Calculated properties

formula  space group  case  experiment  theory  electron effective mass [m0]
yttria  P21/m, monoclinic  -  -  LDA  0.95
AlBN2  P3m1, trigonal  P = 4 GPa  -  PBEsol  0.49
CdHgI4  C2/m  -  -  PBE  0.45
hafnium tin oxide HfSnO4  R-3m, rhombohedral  -  -  PBEsol  0.35
hexagonal La2O3  P-3m1  -3% biaxial strain in the (11-20) plane  -  PBE  1.35
In2Ga2SSe3  -  nanosheet, strained +1.5% along both in-plane axes  -  RPBE  0.21
Bi2O2Se  I4/mmm  -  electron mass 0.37 m_e (along c)  PBEsol  0.15
tin lead zirconium oxide SnPbZr2O6  Pmm2, orthorhombic  -  -  LDA  0.35